Computed values

DFT-LDA run on Cd2Zn3S3Se2 in #160 finished: average electron effective mass = 0.10 m₀
PET-OMAD-S (machine-learned potential) run on TaZrN in #129, (100) surface, thickness t = 6.2 Å finished: E_surf = 2.24 J m⁻²
DFT (PBE) run on BaPbHfZrO6 in #47 (remark: doubtful: it includes the strain energy of another functional's geometry) finished: formation energy per atom = -2.87 eV/atom
DFT-LDA run on w-BN in #186, (11-20) surface, thickness t = 6.4 Å finished: E_vac − E_CBM = 3.25 eV; vs measured: BN (cubic, F-43m): electron affinity -0.3 eV
r2SCAN meta-GGA run on KZnBi in P4/nmm, Ga substituting for Zn, 25% Ga finished: computed HOMO-LUMO gap = 0.000 eV
DFT (PBE) run on L12 Ti3Al finished: DOS near EF (about ±0.4 eV) = 1.178 states/eV per atom, direction-averaged Drude plasma frequency = 3.178 eV, (ρλ)_avg over directions = 12.66 10⁻¹⁶ Ω m², mixing energy relative to Al and Ti in the Fm-3m structure = -307.0 meV atom⁻¹
DFT (PBEsol) run on InGaAl2 in #6 finished: atomic volume = 19.2 A^3/atom
r2SCAN meta-GGA run on YBaCuFeO5 in P4mm, N substituting for O (5-fold site), 20% N finished: DOS near EF (about ±0.4 eV) = 0.191 states/eV per atom, spin polarization ratio near the Fermi energy = 41.26 %, total magnetization of the cell = 3.768 μ_B, largest atomic spin magnetic moment = 3.076 μ_B
r2SCAN meta-GGA run on Co in Fm-3m, (110) surface, 12.2 Å film (remark: doubtful) finished: WF = 4.52 eV; vs measured: Co (fcc, Fm-3m): work function 5 eV
DFT (PBEsol) run on SrBaH4 in #123, (101) surface, thickness t = 14.1 Å finished: E_vac − E_CBM = 2.94 eV
SevenNet-l3i5 (machine-learned potential) run on AsSbBrCl2I3, sheet finished: mixing energy relative to isostructural AsSbCl3I3 and AsSbBr3I3 sheets = 0.514 meV atom⁻¹
LAK run on Ba2ZrSnO6 in #123 finished: computed maximum bandgap in the neighbourhood of the Fermi energy = 3.388 eV, computed HOMO-LUMO gap = 3.388 eV; vs measured: BaZr0.5Sn0.5O3 (alloy, Pm-3m): band gap 4.2 eV (UV-vis diffuse reflectance at room temperature)
DFT (PBEsol) run on Ga2AlN3 in #156 finished: a-axis lattice constant = 3.154 Å, cell length c = 7.725 Å, crystallographic density Dx = 5.200 g/cm3, average distance from each atom to its closest neighbor = 1.919 Å, shortest nearest-neighbor distance = 1.889 Å
DFT (PBEsol) run on Ga3PAs2 in #44, (100) surface, thickness t = 7.9 Å finished: E_surf = 0.74 J m⁻²
DFT-LDA run on ScCdInO4 in #160 finished: computed band gap = 1.31 eV
DFT-LDA run on WMoTe4 in Pmmn, sheet, 2 layers finished: E_vac − E_CBM = 4.03 eV